| Formula | Symmetry | Case | Method | Remark | Result | observed |
|---|---|---|---|---|---|---|
| cesium lead tin iodide (CsPbSnI5) | Fmmm, #69 | under uniaxial strain of +1% in the [010] direction | GGA-PBE | - | maximum distance from Cs to its first-shell neighbors 4.237 Å; mean transverse strain ε_trans -0.204 % | - |
| Br6 Cs2 Li1 Sb1 | Amm2, #38 | - | DFT-LDA | - | reciprocal of the direction-averaged inverse hole effective mass 1.503 m0 | - |
| zirconium tantalum niobium nitride (ZrTaNb4N6) | P3m1, #156 | at 15 gigapascals | GGA-PBE | - | volume change -4.443 % | - |
| TaMoRu2Co2 | Imm2 | - | GGA-PBEsol | - | theoretical density 12.34 g cm⁻³; mean distance to the closest neighbouring atom 2.522 Å; lattice parameter a 4.742 Å; unit-cell parameter b 4.955 Å; lattice parameter c 6.835 Å; average Mo-site bond length (16 nearest neighbors) 2.872 Å | - |
| InGaAlAs3 | P3m1 | - | r2SCAN+D3(BJ) | - | reciprocal of the direction-averaged inverse hole effective mass 0.141 m0 | - |
| Zn2SeTe | P3m1 | +3% shear strain between [1-100] and [0001] | HSE06@PBE | - | theoretical band gap Eg 1.35 eV | unstrained ZnSe0.5Te0.5 (alloy, F-43m): band gap = 2.3 eV |
| Mn-Ir-Cu compound Mn2IrCu | Pmmm, #47 | under uniaxial strain of +2.4% in the [100] direction | PET-OMat-S (machine-learned potential) | - | volume 13.0 Å^3/atom | - |
| vanadium tungsten molybdenum sulfide (V2WMoS8) | P-6m2, #187 | biaxial ε∥ = +1.5%, (0001) plane | DFT-LDA | - | density of electronic states g(E) within roughly 0.4 eV on either side of the Fermi level 0.395 states/eV per atom; largest single-site spin moment (m_max) 0.000 Bohr magnetons | - |
| YGa2N3 | P3m1 | - | GGA-PBEsol | doubtful | reciprocal of the direction-averaged inverse hole effective mass 1.112 m0 | - |
| indium gallium aluminum phosphide (In2Ga2AlP5) | R3m, #160 | at 1 gigapascals | PBE+D3(BJ) | - | CBM effective mass 0.11 m0 | - |
| Pd-Pt-Sn compound PdPtSn8 | C222, #21 | uniaxial strain ∥ [100]: +3%, transverse dimensions constant | LAK | doubtful | density of electronic states g(E) within roughly 0.2 eV on either side of the Fermi level 0.325 states/eV per atom | - |
| cerium bismuth oxide (Ce2BiO2) | I4/mmm, #139 | biaxial ε∥ = -1.5%, (100) plane | GGA-PBEsol | - | lattice parameter c 12.58 Å; theoretical density 8.751 g cm⁻³; mean distance to the closest neighbouring atom 2.519 Å; minimum distance from O to its nearest neighbors 2.293 Å; maximum distance from O to its first-shell neighbors 2.325 Å; strain perpendicular to the (100) plane 1.104 % | unstrained Ce2BiO2 (I4/mmm): c = 13.74 Å (powder) |
| Y2GeSiO7 | Cm | -1% biaxial strain in the (010) plane | GGA-PBE | - | ΔE vs. the undeformed cell 1.858 meV per atom; direction-averaged in-plane stress σip (positive for tension) -2.004 GPa | - |
| BaMn2SnO6 | P4/mmm | - | GGA-PBEsol | - | volume 11.3 Å^3/atom | - |
| M'-type GdTaO4 | - | biaxial ε∥ = +1%, (001) plane | GGA-PBEsol | - | magnetic moment 1.17 μB per atom | unstrained GdTaO4 (C2/c): saturation moment per atom = 1.147 μB (powder, saturating magnetisation at 2 K and 9 T) |
| Heusler Ni2MnSn | Fm-3m | - | TPSS | - | volume 13.4 Å^3/atom | volume = 13.91 Å³/atom (diffraction) |